Computed values

When RbTcClF4 (Ima2, orthorhombic) is calculated with r2SCAN, the largest atomic moment is 1.64 μB, the magnetisation is 0.00 T and the lead of parallel spins over the best other order is -8 meV per magnetic atom.
When As3PTeS4 (P-1, triclinic) is calculated with r2SCAN+D4, the density is 3.47 g/cm³ and the energy above competing phases is 48 meV/atom.
When intermetallic LiNi2In (Fm-3m, cubic) is calculated with r2SCAN, the largest atomic moment is 0.25 μB, the magnetisation is 0.09 T, the size of the spin polarisation at Fermi level is 32 % and the lead of parallel spins over the best other order is 8 meV per magnetic atom.
When intermetallic Li3Zn2Sn4 (P63/mmc, hexagonal) is calculated with PBE, the calculated band gap is 0.00 eV.
In experiments on Fe1.5Co1.5Si (alloy, Fm-3m), the saturation moment per atom is 1.405 μB (1.8 K, SQUID magnetometry). We ran r2SCAN on Fe3Co3Si2 (Pn-3m) and found that its largest atomic moment is 2.94 μB, its magnetisation is 1.48 T, its size of the spin polarisation at Fermi level is 97 % and its lead of parallel spins over the best other order is 148 meV per magnetic atom.
We ran r2SCAN on Ba2CuWO6 (C2/c) and found that its density is 7.66 g/cm³, its energy above competing phases is 19 meV/atom and its cohesive energy is 5.79 eV/atom.
We ran PBE on intermetallic Li2ZrPt (F-43m, cubic) and found that its volume is 16.4 Å³/atom.
We ran r2SCAN+U on the bismuth cobalt iron oxide Bi2CoFeO6 (P4mm, tetragonal) and found that its largest atomic moment is 3.72 μB, its magnetisation is 0.09 T and its lead of parallel spins over the best other order is -143 meV per magnetic atom.
Experiment gives La2Co3 (Cmce) a volume of 19.59 Å³/atom (diffraction). We ran PBE on La2Co3 (Cmce) and found that its volume is 19.3 Å³/atom.
When (HS2O7)(N2S3) (P-1, triclinic) is calculated with r2SCAN+D4, the density is 2.31 g/cm³ and the energy above competing phases is 134 meV/atom.
We ran r2SCAN+U on Mn3V2SbO12 (Cc, monoclinic) and found that its largest atomic moment is 3.31 μB, its magnetisation is 0.74 T and its lead of parallel spins over the best other order is 25 meV per magnetic atom.
In the lab, NaO2 (Pnnm) shows a volume of 13.53 Å³/atom (diffraction). When NaO2 (P21/c) is calculated with r2SCAN, the volume is 13.2 Å³/atom.